formula, symmetry, expt., method, formation energy per atom [eV atom⁻¹]
PtSb, F-43m, "PtSb (P63/mmc): formation enthalpy = -105 kJ/mol (298.15 K, direct synthesis calorimetry)", PBEsol, -0.1